Calculated properties

PBE+D3(BJ) gives hexagonal TaMoS₄ [P6̄m2] (at 0.5 GPa) a lattice constant a of 3.223 Å, a lattice constant c of 11.93 Å, a density of 6.269 g/cm³, a mean distance to the nearest neighbour of 2.431 Å and a mean distance from the Ta site to its 6 nearest neighbours of 2.449 Å.
PET-MAD-S 1.6 (machine-learned potential) predicts that cubic PtSb [F4̄3m] has an energy of formation of -0.17 eV/atom. Experiment gives PtSb (P63/mmc) a formation enthalpy of -0.545 eV/atom (298.15 K, direct synthesis calorimetry).
PBEsol predicts that HfNbN2 [P-6m2] has a density of states within about 0.2 eV of the Fermi level of 0.348 states/eV per atom and a mean Fermi velocity of 4.566 10⁵ m/s.
PBE gives monoclinic Ga₃AlSe₆ [Cm] a volume of 25.3 Å³/atom.
PBE gives trigonal GaAl₂N₃ [P3m1] (+0.5% biaxial strain parallel to (0001)) a hole mass (harmonic mean over directions) of 0.720 m_e, an energy relative to the unstrained cell of 0.652 meV/atom and a mean in-plane stress, positive in tension of 2.063 GPa.
PBE gives In2ScAlN4 [Cm] a hole mass (harmonic mean over directions) of 1.395 m_e.
r²SCAN+D3(BJ)-ATM predicts that monoclinic MgZnO₂ [C2/m] (at 2.5 GPa) has a volume of 9.3 Å³/atom.
PBE predicts that cubic MnFe [Pm3̄m] has an elastic constant C12 of 194.5 GPa, an elastic constant C44 of 156.6 GPa, a largest spin moment on one atom of 1.642 μB, a Poisson's ratio (Hill average) of 0.313, a longitudinal speed of sound in a polycrystal of 6.538 km/s and a transverse speed of sound in a polycrystal of 3.413 km/s.
r2SCAN gives C40 MoSi₂ a volume of 13.3 Å³/atom. When MoSi2 (I4/mmm) is measured, the volume is 13.42 Å³/atom (diffraction).
SevenNet-0 (machine-learned potential) gives hexagonal SbTaP₂I₂ [P6̄m2] (remark: doubtful: it includes the strain energy of another functional's geometry) an energy of formation of -0.17 eV/atom.
r2SCAN gives Ru3SiGe4 [P3m1] (-0.75% biaxial strain in the (0001) plane) a density of states within about 0.2 eV of the Fermi level of 0.697 states/eV per atom, an energy relative to the unstrained cell of 1.187 meV/atom and a mean in-plane stress, positive in tension of -1.275 GPa.
PBE+D3(BJ) predicts that rhombohedral Sb₂SeTe₂ [R3m] (+0.8% biaxial strain parallel to (0001)) has a calculated band gap of 0.15 eV. Experiment gives unstrained Sb2SeTe2 (alloy, R-3m) a band gap of 0.38 eV (4.2 K, infrared transmission).
PBE gives L10 PtCo [P4/mmm] (remark: not the ground state) a calculated band gap of 0.00 eV. Experimentally, PtCo (phase not stated) has a band gap of 0 eV (metallic, no gap).
PBE predicts that monoclinic InYAl₂N₄ [Pm] has a mean distance from the Y site to its 4 nearest neighbours of 2.242 Å.
PBEsol gives Ga6SbAs5 [P3m1] (+3% biaxial strain in the (11-20) plane) an energy relative to the unstrained cell of 17.41 meV/atom and a mean in-plane stress, positive in tension of 3.864 GPa.
MACE-MPA-0 (machine-learned potential) predicts that cubic TiAl₃ has a volume of 15.5 Å³/atom.
PBE gives orthorhombic Hf₂ZrAl [Pmm2] (+1.6% biaxial strain parallel to (010), zero out-of-plane strain) a calculated band gap of 0.00 eV.
PBE gives spinel GeFe₂O₄ (+1.6% [111] uniaxial strain, lateral dimensions fixed) a net moment of 1.14 μB/atom.
PET-OMat-S (machine-learned potential) gives MoWTe4 [P-6m2] (remark: doubtful: it includes the strain energy of another functional's geometry) an energy of formation of -0.17 eV/atom.
RPBE predicts that monoclinic Pt₈GeSi₃ [Pm] (with the lattice vectors of Ni₈GeSi₃) has a density of states within about 0.4 eV of the Fermi level of 0.273 states/eV per atom.
GFN1-xTB (tight binding) gives monoclinic CSi₃ [C2] a volume of 16.2 Å³/atom.
HSE06@PBE predicts that cubic Mg₃CdO₄ [Pm3̄m] (at 3 GPa) has a calculated smallest direct gap of 4.942 eV.
LDA predicts that trigonal InGaSSe [P3m1] (+3.6% biaxial strain parallel to (0001)) has an energy relative to the unstrained cell of 18.36 meV/atom and a mean in-plane stress, positive in tension of 3.326 GPa.
EAM (force field) predicts that rhombohedral Fe₂Co₃Ni₃ [R3̄m] has an elastic constant C44 of 39.64 GPa.